Simulation summary

AlBP2 in R3m, at 4 GPa by GGA-PBEsol => volume 15.3 Å³ per atom
MgPt2Si2 in C2/m by r²SCAN => density of states within about 0.2 eV of the Fermi level 0.259 states/eV per atom
TiMnIrSn in F-43m by GGA-PBEsol => volume 14.6 Å³ per atom
SrAuSi in No. 119 by rev-vdW-DF2 => volume 24.2 Å³ per atom
TiGe₃ in No. 139, on the lattice of TiGa3 by GGA-PBEsol => mean distance to the nearest neighbour 2.649 Å, mean distance from the Ge site to its 12 nearest neighbours 2.794 Å
CaSc2ZrO6 in R3 by DFT-LDA => electron effective mass 2.66 electron masses
HfNb₅Pd₂ in No. 71 by HSE => calculated band gap 0.00 eV
TaGa₂Al in No. 119 by GGA-PBEsol => formation energy -0.29 eV per atom
ScPt₂Ag in No. 123 by MS-PBEl => formation energy -0.73 eV per atom
Al₅P₂AsSb₂ in No. 119 by GGA-PBEsol (remark: without LO-TO splitting) => highest zone-center phonon 414 cm⁻¹
Ba2LuAgO4 in P4/mmm by HSE => calculated band gap 3.01 eV
silver aluminate in No. 194, +1.5% biaxial strain in the (11-20) plane, other dimensions held by M06-2X => calculated band gap 6.26 eV; vs measured: unstrained AgAlO2 (Pna21): band gap 2.83 eV
MoCu2Ag in P4/mmm by HISS+SOC => calculated band gap 0.00 eV
Mg₄TaNbN₆ in No. 5 by r2SCAN+D3(BJ)-ATM => formation energy -1.32 eV per atom
Ga₃Al₂N₄P in No. 8, -2% biaxial strain in the (010) plane by GGA-PBEsol (remark: without LO-TO splitting) => highest zone-center phonon 716 cm⁻¹
NaTlCdTe₂ in No. 12 by r²SCAN => electron effective mass 0.29 electron masses
MgPb₂Sn₂Se₅ in No. 160 by HSE => formation energy -0.65 eV per atom
CrNi₄ in No. 87 by LDA (VWN) => density of states within about 0.4 eV of the Fermi level 1.357 states/eV per atom
Ga₂AsPSe₆Te₂ in No. 1 by HSE => calculated band gap 1.15 eV
AlGaTe₅ in No. 82 by GGA-PBEsol => static dielectric constant 23.2
LaPdPt₄ in No. 65 by MACE-MPA-0 (machine-learned potential) (remark: without LO-TO splitting) => highest zone-center phonon 215 cm⁻¹
Cd₄ZnTe₅ in No. 160 by WC => volume 32.6 Å³ per atom
HgMg₃S₂Te₂ in No. 156 by SevenNet-l3i5 (machine-learned potential) => volume 29.3 Å³ per atom
BaLaFeO₄ in No. 107 by MACE-MPA-0 (machine-learned potential) => volume 15.1 Å³ per atom